Simulation summary

In experiments on Cu3VO4 (I-42m), the optical gap is 1.17 eV (roughly, at an unstated temperature, by diffuse reflectance, on a powder). PBEsol+DMFT predicts that Cu3VO4 in I-42m, tetragonal has a calculated band gap of 0.35 eV.
PBEsol predicts that FePb2TaO6 in I4/m, tetragonal (remark: not the ground state) has a calculated band gap of 0.20 eV.
HSE06 predicts that ZrTi2Pt2NiGe3 in P1, triclinic (P1 order with 56% unlike pairs) has a calculated band gap of 1.11 eV.
HSE06 predicts that RbCrS2O8 in P-3, trigonal (on the lattice of KCrS2O8) has a calculated band gap of 5.13 eV.
HSE06 predicts that Mo4ZrS10 in P-3m1, trigonal has a calculated band gap of 0.00 eV.
rSCAN predicts that Al3BNP3 in Cm, monoclinic (+2% biaxial strain in the (010) plane) has a calculated band gap of 0.26 eV.
HSE06 predicts that TaNb2Mo2W6 in Cm, monoclinic (-3% biaxial strain in the (100) plane) has a calculated band gap of 0.00 eV.
DD-r2SCANH predicts that C10H2CuF12O4 in P-1 (at 2 GPa) has a calculated band gap of 5.69 eV.
PBEsol+DMFT gives Ba2PrRuO6 in P4/mmm, tetragonal (remark: 4f levels left out) a calculated band gap of 0.00 eV.
LDA+SOC predicts that CoCu in P-3m1, trigonal (at 15 GPa) has a calculated band gap of 0.00 eV.
HSE06 gives KCaTa2O6 in Fm-3m a calculated band gap of 0.00 eV.
CAM-B3LYP predicts that Mg2Zn3Te2O3 in P1, triclinic has a calculated band gap of 4.02 eV.